{"compound": "ScIrF6", "space_group": "R-3", "method": "r2SCAN meta-GGA", "gap slope with pressure [meV/GPa]": 19.4, "theoretical gap slope with log volume [eV]": -0.40, "theoretical least direct gap slope with log volume [eV]": -1.15, "hydrostatic bulk modulus [GPa]": 20.9}
{"compound": "CaP", "space_group": "P-62m, no. 189", "method": "r2SCAN meta-GGA", "gap slope with pressure [meV/GPa]": -4.3, "theoretical gap slope with log volume [eV]": 0.24, "theoretical least direct gap slope with log volume [eV]": 0.54, "hydrostatic bulk modulus [GPa]": 56.6}
{"compound": "CrLuO4", "space_group": "I4_122, no. 98", "method": "r2SCAN+U", "gap slope with pressure [meV/GPa]": 1.0, "theoretical gap slope with log volume [eV]": -0.14, "theoretical least direct gap slope with log volume [eV]": -0.12, "log moment slope with log volume": 0.38, "hydrostatic bulk modulus [GPa]": 147}
{"compound": "C6H6CuN2O4", "space_group": "C2/c, no. 15", "method": "r2SCAN+rVV10", "gap slope with pressure [meV/GPa]": 13.0, "theoretical gap slope with log volume [eV]": -0.37, "theoretical least direct gap slope with log volume [eV]": -0.41, "log moment slope with log volume": -0.05, "hydrostatic bulk modulus [GPa]": 28.6}
{"compound": "InScBa2S5", "space_group": "Cmc2_1, no. 36", "method": "r2SCAN+rVV10", "gap slope with pressure [meV/GPa]": -51.5, "theoretical gap slope with log volume [eV]": 2.42, "theoretical least direct gap slope with log volume [eV]": 1.07, "hydrostatic bulk modulus [GPa]": 47.0}
{"compound": "CsW3Br3Cl4", "space_group": "P-31c", "method": "r2SCAN+U+rVV10", "gap slope with pressure [meV/GPa]": -49.5, "theoretical gap slope with log volume [eV]": 0.74, "theoretical least direct gap slope with log volume [eV]": 0.61, "hydrostatic bulk modulus [GPa]": 14.9}
{"compound": "C8H8O4W", "space_group": "Aea2", "method": "r2SCAN+rVV10", "gap slope with pressure [meV/GPa]": -151, "theoretical gap slope with log volume [eV]": 1.51, "theoretical least direct gap slope with log volume [eV]": 1.43, "hydrostatic bulk modulus [GPa]": 9.9}
{"compound": "CuLaBaTe2Se", "space_group": "Cmcm, no. 63", "method": "r2SCAN+rVV10", "gap slope with pressure [meV/GPa]": -56.0, "theoretical gap slope with log volume [eV]": 2.46, "theoretical least direct gap slope with log volume [eV]": 0.77, "hydrostatic bulk modulus [GPa]": 44.0}
{"compound": "3R-CuLaO2", "method": "r2SCAN meta-GGA", "gap slope with pressure [meV/GPa]": 2.9, "theoretical gap slope with log volume [eV]": -0.31, "theoretical least direct gap slope with log volume [eV]": 0.32, "hydrostatic bulk modulus [GPa]": 107, "measured": "bulk modulus 154 GPa (delafossite, rhombohedral, powder, high-pressure XRD)"}
{"compound": "In2MgS4", "space_group": "P-1, no. 2", "method": "r2SCAN+rVV10", "gap slope with pressure [meV/GPa]": 46.3, "theoretical gap slope with log volume [eV]": -1.78, "hydrostatic bulk modulus [GPa]": 38.3}
{"compound": "ordered Sr0.25Ca0.75Se", "space_group": "Cmmm, no. 65", "method": "r2SCAN+rVV10", "gap slope with pressure [meV/GPa]": -45.4, "theoretical gap slope with log volume [eV]": 2.35, "theoretical least direct gap slope with log volume [eV]": 2.35, "hydrostatic bulk modulus [GPa]": 51.8}
{"compound": "WCo2Sr3O9", "space_group": "C2/m, no. 12", "method": "r2SCAN+U", "gap slope with pressure [meV/GPa]": -0.5, "theoretical gap slope with log volume [eV]": 0.08, "theoretical least direct gap slope with log volume [eV]": -2.75, "log moment slope with log volume": 0.06, "hydrostatic bulk modulus [GPa]": 160}
{"compound": "CsFe(HPO4)F2", "space_group": "C2221", "method": "r2SCAN+U", "gap slope with pressure [meV/GPa]": 27.0, "theoretical gap slope with log volume [eV]": -1.33, "theoretical least direct gap slope with log volume [eV]": -1.36, "log moment slope with log volume": 0.01, "hydrostatic bulk modulus [GPa]": 49.3}
{"compound": "Bi2AgO4", "space_group": "P4/ncc, no. 130", "method": "r2SCAN meta-GGA", "gap slope with pressure [meV/GPa]": -11.0, "theoretical gap slope with log volume [eV]": 0.47, "theoretical least direct gap slope with log volume [eV]": 0.33, "log moment slope with log volume": -0.05, "hydrostatic bulk modulus [GPa]": 42.9}
{"compound": "In2Ba3TeO9", "space_group": "Immm, no. 71", "method": "r2SCAN meta-GGA", "gap slope with pressure [meV/GPa]": 41.2, "theoretical gap slope with log volume [eV]": -5.53, "theoretical least direct gap slope with log volume [eV]": -5.53, "hydrostatic bulk modulus [GPa]": 134}
{"compound": "BaGe2O5", "space_group": "Cmce, no. 64", "method": "r2SCAN meta-GGA", "gap slope with pressure [meV/GPa]": 43.7, "theoretical gap slope with log volume [eV]": -4.61, "theoretical least direct gap slope with log volume [eV]": -4.61, "hydrostatic bulk modulus [GPa]": 106}
{"compound": "ScBiS2", "space_group": "P1, no. 1", "method": "r2SCAN+rVV10", "gap slope with pressure [meV/GPa]": -129, "theoretical gap slope with log volume [eV]": 5.86, "theoretical least direct gap slope with log volume [eV]": 1.90, "hydrostatic bulk modulus [GPa]": 45.6}
{"compound": "K2NaMnF6", "space_group": "I4/mmm", "method": "r2SCAN+U", "gap slope with pressure [meV/GPa]": -8.9, "theoretical gap slope with log volume [eV]": 0.44, "theoretical least direct gap slope with log volume [eV]": 0.47, "log moment slope with log volume": 0.05, "hydrostatic bulk modulus [GPa]": 49.7}
{"compound": "SnS2C2N2", "space_group": "P-1, no. 2", "method": "r2SCAN+rVV10", "gap slope with pressure [meV/GPa]": -69.7, "theoretical gap slope with log volume [eV]": 0.98, "theoretical least direct gap slope with log volume [eV]": 0.97, "hydrostatic bulk modulus [GPa]": 14.1}
{"compound": "ZnNd2BaS5", "space_group": "I4/mcm, no. 140", "method": "r2SCAN meta-GGA", "remark": "4f levels left out", "gap slope with pressure [meV/GPa]": -27.9, "theoretical gap slope with log volume [eV]": 1.87, "theoretical least direct gap slope with log volume [eV]": 1.87, "hydrostatic bulk modulus [GPa]": 67.1}
{"compound": "CrBeDy3S7", "space_group": "P6_3, no. 173", "method": "r2SCAN meta-GGA", "remark": "4f levels left out; 4f moments left out", "gap slope with pressure [meV/GPa]": -44.9, "theoretical gap slope with log volume [eV]": 2.77, "theoretical least direct gap slope with log volume [eV]": 2.60, "log moment slope with log volume": 0.20, "hydrostatic bulk modulus [GPa]": 61.8}
{"compound": "PtS2Cl2", "space_group": "C2/m", "method": "r2SCAN+rVV10", "gap slope with pressure [meV/GPa]": 52.9, "theoretical gap slope with log volume [eV]": -1.55, "theoretical least direct gap slope with log volume [eV]": -0.64, "hydrostatic bulk modulus [GPa]": 29.4}
{"compound": "ReO3-type ScF3", "method": "r2SCAN meta-GGA", "gap slope with pressure [meV/GPa]": 57.1, "theoretical gap slope with log volume [eV]": -5.63, "theoretical least direct gap slope with log volume [eV]": -5.83, "hydrostatic bulk modulus [GPa]": 98.6, "measured": "bulk modulus 61 GPa (290 K, neutron powder diffraction)"}
{"compound": "Hf2Ba3Se7", "space_group": "I4/mmm, no. 139", "method": "r2SCAN+rVV10", "gap slope with pressure [meV/GPa]": -33.9, "theoretical gap slope with log volume [eV]": 1.98, "theoretical least direct gap slope with log volume [eV]": 2.50, "hydrostatic bulk modulus [GPa]": 58.5}
{"compound": "C6H8BKN4", "space_group": "Cmc2_1, no. 36", "method": "r2SCAN+rVV10", "gap slope with pressure [meV/GPa]": -125, "theoretical gap slope with log volume [eV]": 1.46, "theoretical least direct gap slope with log volume [eV]": 1.44, "hydrostatic bulk modulus [GPa]": 11.7}
{"compound": "ordered Sn0.5Ge0.5Se2", "space_group": "P-42c, no. 112", "method": "r2SCAN+rVV10", "gap slope with pressure [meV/GPa]": -93.0, "theoretical gap slope with log volume [eV]": 2.31, "theoretical least direct gap slope with log volume [eV]": 2.31, "hydrostatic bulk modulus [GPa]": 24.9}
{"compound": "HgC4N2H4Cl2", "space_group": "Imma, no. 74", "method": "r2SCAN+rVV10", "gap slope with pressure [meV/GPa]": -177, "theoretical gap slope with log volume [eV]": 3.13, "theoretical least direct gap slope with log volume [eV]": 2.87, "hydrostatic bulk modulus [GPa]": 17.7}
{"compound": "ZnCoPO5H", "space_group": "P-1, no. 2", "method": "r2SCAN+U", "gap slope with pressure [meV/GPa]": 9.6, "theoretical gap slope with log volume [eV]": -0.52, "theoretical least direct gap slope with log volume [eV]": -0.52, "log moment slope with log volume": 0.00, "hydrostatic bulk modulus [GPa]": 54.3}
{"compound": "ThB2O5", "space_group": "C2/c", "method": "r2SCAN meta-GGA", "gap slope with pressure [meV/GPa]": 33.9, "theoretical gap slope with log volume [eV]": -2.16, "theoretical least direct gap slope with log volume [eV]": -2.43, "hydrostatic bulk modulus [GPa]": 63.9}
{"compound": "CrBr3", "space_group": "R-3, no. 148", "method": "r2SCAN+U+rVV10", "gap slope with pressure [meV/GPa]": -25.3, "theoretical gap slope with log volume [eV]": 0.48, "theoretical least direct gap slope with log volume [eV]": 0.37, "log moment slope with log volume": 0.12, "hydrostatic bulk modulus [GPa]": 19.0, "measured": "bulk modulus 23 GPa (rhombohedral layered, ambient-pressure phase, 300 K, high-pressure X-ray powder diffraction)"}
{"compound": "IrSrTeO6", "space_group": "P-31c, no. 163", "method": "r2SCAN meta-GGA", "gap slope with pressure [meV/GPa]": -2.9, "theoretical gap slope with log volume [eV]": 0.27, "theoretical least direct gap slope with log volume [eV]": 0.03, "log moment slope with log volume": 0.10, "hydrostatic bulk modulus [GPa]": 93.9}
{"compound": "Pd2Y2O7", "space_group": "Fd-3m, no. 227", "method": "r2SCAN meta-GGA", "gap slope with pressure [meV/GPa]": 11.4, "theoretical gap slope with log volume [eV]": -2.28, "theoretical least direct gap slope with log volume [eV]": -2.93, "hydrostatic bulk modulus [GPa]": 200}